Calculated properties

Q: What does DFT (r2SCAN) give for Sr$_{24}$GaIr$_{7}$O$_{48}$ [P-1]?
A: The volume is 14.1 Å³ per atom.

Q: What does hybrid DFT (HSE06) give for chalcopyrite ZnGeAs2 [I-42d]?
A: The computed least direct gap is 1.04 eV and the computed band gap with spin-orbit coupling is 0.95 eV.
In experiments on it, the band gap is 1.15 eV and the band gap is 1.16 eV (thermal gap, extrapolated to 0 K, conductivity).

Q: What does the study of adsorption in HSE06 (starting from r2SCAN+rVV10's structures) give for RbMg$_{4}$As$_{2}$P(001) [P4/mmm]?
A: The adsorption energy of CO by HSE06 is -0.12 eV.

Q: What does DFT (r2SCAN) give for Rb2CuVS4 [Fddd] (anion: S)?
A: The energy of hydrolysis to H2S is 0.23 eV per H₂O.

Q: What does DD-r2SCANH with spin-orbit coupling give for seleninyl fluoride (SeOF$_{2}$) [P2$_{1}$]?
A: The excess of the least direct gap over the band gap by DD-r2SCANH is 0.06 eV.

Q: What does DFT (r2SCAN) give for osmium ditelluride (OsTe$_{2}$) [Pnnm]?
A: The shear modulus is 85 GPa and the Young's modulus is 210 GPa.

Q: What does the study of doping limits (r2SCAN+rVV10, against HSE06's band edges) give for Cd$_{3}$BeSe$_{4}$ [P-43m]?
A: The n-type doping limit below the conduction-band bottom is -0.28 eV and the p-type doping limit above the valence-band top is -0.16 eV.

Task: estimate the r2SCAN with the RPA's correction result for a neutral vacancy on the O sublattice in cubic STO [Pm-3m].
Answer: energy of a vacancy of O with the RPA's correction 5.04 eV

Task: estimate the DFT (r2SCAN) result for rhombohedral BTO.
Answer: density 5.94 g/cm³, energy above competing phases -41 meV/atom and cohesive energy 6.46 eV/atom
In experiments on BaTiO3 (P4mm), the density is 6.08 g/cm³.

Task: estimate the DFT (r2SCAN) result for CaPdSn(101) [Pnma].
Answer: work function 3.03 eV

Task: estimate the hybrid DFT (HSE06) result for Pr$_{3}$UO$_{7}$ [Cmcm] (remark: 4f moments left out; the magnetic order is undecided).
Answer: net moment 0.09 μB per atom

Q: What does r2SCAN+U give for a neutral vacancy on the O sublattice in Mn$_{3}$Cr$_{2}$Si$_{3}$O$_{12}$ [Ia-3d]?
A: The change of the net moment by a vacancy is 0.00 μB.

Task: estimate the DFT (r2SCAN) result for DyPtAl [Pnma].
Answer: shear modulus 40 GPa and Young's modulus 108 GPa

Task: estimate the r2SCAN+rVV10 result for CsTaI$_{6}$ [C2/c].
Answer: density 5.52 g/cm³, energy above competing phases -30 meV/atom and cohesive energy 3.11 eV/atom

Task: estimate the DFT (r2SCAN) result for Sc$_{5}$Sn$_{4}$(101) [Pnma].
Answer: work function 4.08 eV

Q: What does DFT (r2SCAN) give for CsCl-type osmium monosilicide(110)?
A: The work function is 5.10 eV.